DFT results

| Crystal | Space group | Case | Theory | Remark | Result | experimental value |
|---|---|---|---|---|---|---|
| In₂AlSe₄ | P4̄2₁m | - | r²SCAN | - | average volume per atom 29 Å3/atom | - |
| TiWS₂Se₂ | P3̄m1 | (0001) plane strained biaxially by -0.5% | r2SCAN+D3(BJ) | - | electronic density of states near the Fermi level (within about 0.4 eV) 0.239 states/eV per atom; energy relative to the unstrained structure 0.729 meV per atom; mean biaxial stress (tension positive) -1.195 GPa | - |
| C4H10Se | P21 | at 2 GPa | DD-r2SCANH | - | theoretical VBM–CBM gap 6.0 eV | - |
| Mn₃Ge | Pm3̄m | +3% [001] uniaxial strain | r²SCAN | doubtful | average volume per atom 14 Å3/atom | - |
| ordered Mg₀.₂₅Cd₀.₇₅Te | Pmm2 | - | GGA-PBEsol | - | total energy with respect to the I4̄2m-ordered phase -0.351 meV per atom | - |
| Rb₂TaBr₂I₄ | I4/mmm | - | r²SCAN | - | formation energy -1.3 eV/atom | - |
| CrSn₂O₆ | P4₂/mnm | - | HSE | - | net spin moment 0.2 μB per atom | - |
| C₃H₅NS₂ | P1̄ | under 3 GPa | HSE06+D3 | - | average volume per atom 10 Å3/atom | C3H5NS2 (P-1) at ambient pressure: volume = 11.34 Å³/atom (120 K, diffraction) |